Computed values

VWAl (Cmcm) was studied in PBEsol, where its resistivity at 300 K equals 15.2 μΩ cm.
3R-cuprous ferrite was studied in r²SCAN+SOC, where its largest spin moment on one atom equals 4.100 μB and its largest orbital moment on one atom, in size equals 0.021 μB. In the lab, CuFeO2 (R-3m) shows an ordered moment of 4.4 μB (for Fe, by neutron diffraction).
Within r²SCAN, Ag1 Pd5 Ta4 (Cmmm) is found to have a density of 14.07 g/cm³, a mean distance to the nearest neighbour of 2.781 Å, a lattice constant a of 4.004 Å, a lattice constant b of 20.15 Å, a lattice constant c of 3.990 Å and a mean distance from the Ag site to its 12 nearest neighbours of 2.873 Å.
Within PBEsol, MgSiO3 post-perovskite (Cmcm) (+2% uniaxial strain along [010]) (remark: without LO-TO splitting) is found to have a highest zone-center phonon of 805 cm-1. When unstrained MgSiO3 (R-3) is measured, the highest zone-centre phonon is 802 cm⁻¹ (powder, 293 K, Raman spectroscopy).